beta-NiMn: theory against experiment

Lattice constant a. Calculations give 2.92 Å with DFT-r2SCAN, 2.869 Å with DFT-PBEsol and 2.919 Å with DFT-PBE. Experiment gives 2.98 Å (diffraction) and 2.97 Å (β, cubic, powder, precipitate isolated from aged Fe-Ni-Mn martensite, X-ray diffraction).

Volume. Calculations give 13.02 Å³/atom with HSE12, 12.39 Å³/atom with CHGNet 0.3.0 (machine-learned potential), 12.45 Å³/atom with DFT-r2SCAN, 11.81 Å³/atom with DFT-PBEsol, 12.17 Å³/atom with SCAN+rVV10, 11.85 Å³/atom with WC, 12.96 Å³/atom with DFT-HSE06, 12.42 Å³/atom with SevenNet-l3i5 (machine-learned potential), 13.2 Å³/atom with LAK, 12.88 Å³/atom with RPBE, 13.01 Å³/atom with HISS, 12.44 Å³/atom with DFT-PBE, 11.31 Å³/atom with DFT (LDA) and 12.4 Å³/atom with SevenNet-0 (machine-learned potential). In the lab it is 13.23 Å³/atom (diffraction).